{"formula": "Na3CoO3", "sg": "I-43m", "xc": "DFT (PBE)", "lattice constant a [Å]": 9.608}
{"formula": "CuAlTe2", "sg": "P3m1", "case": "Cl substituting for Te (next to 3 Al and 1 Cu), 12.5% Cl", "xc": "DFT (PBEsol)", "lattice constant a [Å]": 4.251, "lattice constant c [Å]": 6.951, "mean distance from the doped site to its 4 nearest neighbours [Å]": 2.900, "change in volume per atom [%]": 0.147}
{"formula": "Mg4Ag5Cd", "sg": "P4/mmm", "xc": "r2SCAN meta-GGA", "lattice constant a [Å]": 3.324, "lattice constant c [Å]": 16.38}
{"formula": "CaHfO₂F₂", "sg": "R3m, rhombohedral", "xc": "DFT (PBEsol)", "lattice constant a [Å]": 3.668, "lattice constant c [Å]": 18.54, "density [g/cm³]": 6.655, "mean distance to the nearest neighbour [Å]": 2.139, "mean distance from Ca to its 8 nearest neighbours [Å]": 2.390}
{"formula": "In₂GaAs₃", "sg": "I4̄m2, tetragonal", "case": "point defect S_As (next to 2 Ga and 2 In), 1 in 15", "xc": "DFT (PBEsol)", "lattice constant a [Å]": 4.206, "lattice constant c [Å]": 17.92, "mean distance from the doped site to its 4 nearest neighbours [Å]": 2.574, "change in volume per atom [%]": 0.292}
{"formula": "stishovite (SiO₂)", "sg": "P4₂/mnm, tetragonal", "xc": "DFT (PBE)", "lattice constant a [Å]": 4.236, "lattice constant c [Å]": 2.690, "density [g/cm³]": 4.133, "mean distance to the nearest neighbour [Å]": 1.774, "shortest distance between two atoms [Å]": 1.774, "experimental value": "a = 4.184, c = 2.668 Å (diffraction), density = 4.285 g/cm³ (stishovite, 296 K, X-ray diffraction)"}
{"formula": "ZrWCB", "sg": "R3m, rhombohedral", "xc": "DFT (PBE)", "lattice constant a [Å]": 3.226, "lattice constant c [Å]": 16.06}
{"formula": "ZrCl3", "sg": "P63/mcm", "case": "W substituting for Zr, 1 in 6", "xc": "PBE+D3(BJ)", "lattice constant a [Å]": 6.306, "lattice constant c [Å]": 5.885, "mean distance from the doped site to its 6 nearest neighbours [Å]": 2.464, "change in volume per atom [%]": -1.943}
{"formula": "L12 AuPd₃", "xc": "DFT (PBEsol)", "lattice constant a [Å]": 3.925, "density [g/cm³]": 14.18, "mean distance to the nearest neighbour [Å]": 2.775, "shortest distance between two atoms [Å]": 2.775}
{"formula": "WGeSi", "sg": "Amm2, orthorhombic", "case": "point defect Bi_Ge (next to 5 Ge and 5 W), 1 in 8", "xc": "DFT (PBEsol)", "lattice constant a [Å]": 3.279, "lattice constant b [Å]": 6.587, "lattice constant c [Å]": 16.25, "mean distance from the doped site to its 10 nearest neighbours [Å]": 2.809, "change in volume per atom [%]": 3.447}
{"formula": "ordered GaP₀.₅As₀.₅", "sg": "Pmc2₁, orthorhombic", "xc": "DFT (PBE)", "lattice constant a [Å]": 3.966, "lattice constant b [Å]": 6.865, "lattice constant c [Å]": 6.530, "density [g/cm³]": 4.582, "mean distance to the nearest neighbour [Å]": 2.409, "shortest distance between two atoms [Å]": 2.385}
{"formula": "PbSnSe3", "sg": "P3m1", "xc": "rev-vdW-DF2", "lattice constant a [Å]": 4.018, "lattice constant c [Å]": 9.848, "density [g/cm³]": 6.787, "mean distance to the nearest neighbour [Å]": 2.809, "mean spacing of the layers [Å]": 9.848}
{"formula": "YSc₂AlN₄", "sg": "R3m, rhombohedral", "xc": "DFT-LDA", "lattice constant a [Å]": 3.149, "lattice constant c [Å]": 30.61, "density [g/cm³]": 4.964, "mean distance to the nearest neighbour [Å]": 2.196, "shortest distance between two atoms [Å]": 2.121}
{"formula": "ZrTaNb₂N₄", "sg": "P3m1, trigonal", "xc": "DFT (PBEsol)", "lattice constant a [Å]": 2.995, "lattice constant c [Å]": 11.04, "density [g/cm³]": 9.950, "mean distance to the nearest neighbour [Å]": 2.194, "shortest distance between two atoms [Å]": 2.168}
{"formula": "PbSi₃Ge₄", "sg": "P4̄m2, tetragonal", "xc": "DFT (PBEsol)", "lattice constant a [Å]": 4.036, "lattice constant c [Å]": 11.56}
{"formula": "ordered Hf₀.₅Ti₀.₅N", "sg": "P3m1, trigonal", "case": "point defect Mo_Hf (site 2 of 3), 1 in 12", "xc": "DFT (PBE)", "lattice constant a [Å]": 3.121, "lattice constant c [Å]": 15.12, "mean distance from the doped site to its 6 nearest neighbours [Å]": 2.264, "change in volume per atom [%]": -0.539}
{"formula": "BaMgSi", "sg": "P4/nmm", "xc": "r2SCAN meta-GGA", "lattice constant a [Å]": 4.644, "lattice constant c [Å]": 7.856, "density [g/cm³]": 3.718, "mean distance to the nearest neighbour [Å]": 3.027, "shortest distance between two atoms [Å]": 2.813, "experimental value": "a = 4.61, c = 7.87 Å (anti-PbFCl type), density = 3.76 g/cm³ (anti-PbFCl type, from cell volume, X-ray)"}
{"formula": "NaGaSe2", "sg": "I4/mcm", "xc": "r2SCAN meta-GGA", "lattice constant a [Å]": 7.600, "lattice constant c [Å]": 6.386}
{"formula": "ordered Ga₀.₄Al₀.₆Sb₀.₈As₀.₂", "sg": "R3m, rhombohedral", "case": "point defect Hg_Ga (site 1 of 2), 25% Hg", "xc": "DFT (PBE)", "lattice constant a [Å]": 4.328, "lattice constant c [Å]": 53.96, "mean distance from the doped site to its 4 nearest neighbours [Å]": 2.836, "change in volume per atom [%]": 1.426}
{"formula": "LuGa₃", "sg": "Pm3̄m, cubic", "xc": "r2SCAN meta-GGA", "lattice constant a [Å]": 4.170, "experimental value": "a = 4.19 Å (Cu3Au type)"}
{"formula": "Pt2S2SeTe", "sg": "P3m1", "case": "P substituting for S (site 2 of 2), 1 in 8", "xc": "PBE+D3(BJ)", "lattice constant a [Å]": 3.751, "lattice constant c [Å]": 9.534, "mean distance from the doped site to its 3 nearest neighbours [Å]": 2.457, "change in volume per atom [%]": -0.608}
{"formula": "ReSnS2Te2", "sg": "Imm2", "case": "As substituting for Te (3-fold site), 25% As", "xc": "DFT (PBEsol)", "lattice constant a [Å]": 6.822, "lattice constant b [Å]": 8.622, "lattice constant c [Å]": 11.21, "mean distance from the doped site to its 3 nearest neighbours [Å]": 2.595, "change in volume per atom [%]": 0.787}
{"formula": "NbMo3S4Se4", "sg": "Pm", "case": "Sb substituting for Se (site 1 of 4), 25% Sb", "xc": "r²SCAN+D3(BJ)", "lattice constant a [Å]": 5.675, "lattice constant b [Å]": 3.207, "lattice constant c [Å]": 13.29, "mean distance from the doped site to its 3 nearest neighbours [Å]": 2.900, "change in volume per atom [%]": 3.126}
{"formula": "Al₂CO", "sg": "R3m, rhombohedral", "xc": "DFT (PBEsol)", "lattice constant a [Å]": 3.232, "lattice constant c [Å]": 15.12, "density [g/cm³]": 2.987, "mean distance to the nearest neighbour [Å]": 1.916, "shortest distance between two atoms [Å]": 1.878, "experimental value": "Al2CO (wurtzite, P63mc): density = 3.09 g/cm³ (X-ray density)"}